- epsilon-Ag3Sn: r2SCAN bulk modulus B 90 GPa
- Ge1 Ir1 in C2/m, #12: r2SCAN bulk modulus B 201 GPa
- wolframite InTaO4 in P2/c: r2SCAN bulk modulus B 190 GPa; vs experiment: bulk modulus = 179 GPa (powder, X-ray diffraction under pressure)
- Al1 Ge1 Mo1 O6 in Cmmm, #65: r2SCAN+U bulk modulus B 251 GPa
- B50 Li2 O18 Si5 in P1, #1: r2SCAN+rVV10 bulk modulus B 121 GPa
- arsenopyrite-type FeAsTe, spin polarization neglected: r2SCAN bulk modulus B 118 GPa
- LaZnIn in P63/mmc: r2SCAN bulk modulus B 59 GPa
- As1 In2 Pt8 in P4/mmm, #123: r2SCAN bulk modulus B 213 GPa
- Co1 La2 O6 Sn1 in P21/c, #14: r2SCAN+U bulk modulus B 156 GPa
- Al1 Re2 V1 in Fm-3m, #225: r2SCAN bulk modulus B 274 GPa
- LuAlF6 in Fm-3m: r2SCAN bulk modulus B 106 GPa
- Ba2 O10 Rb1 Ta3 in P4/mmm, #123: r2SCAN+rVV10 bulk modulus B 108 GPa
- β1-K2ThF6: r2SCAN bulk modulus B 50 GPa
- skutterudite NdOs4Sb12: r2SCAN bulk modulus B 110 GPa
- SmCuS2 in P21/c: r2SCAN+rVV10 bulk modulus B 88 GPa
- V4Zn5 in I4/mmm: PBE bulk modulus B 126 GPa
- Ge2 Li1 Sc1 Zn2 in P-3m1, #164: r2SCAN bulk modulus B 76 GPa
- LuAcWO6 in P6322: r2SCAN bulk modulus B 128 GPa
- nickel fluoride in P-31m, #162: r2SCAN+rVV10 bulk modulus B 126 GPa; vs experiment: NiF2 (P42/mnm): bulk modulus = 119 GPa
- GdScS3 in Pnma: r2SCAN bulk modulus B 80 GPa
- B3 Ta1 Ti1 in Cmcm, #63: PBE bulk modulus B 269 GPa
- Mo1 Tc1 in Pm-3m, #221: r2SCAN bulk modulus B 296 GPa
- Ba1 N4 P2 in F-43m, #216: r2SCAN bulk modulus B 194 GPa
- K2Au2SnS4 in C222: r2SCAN bulk modulus B 23 GPa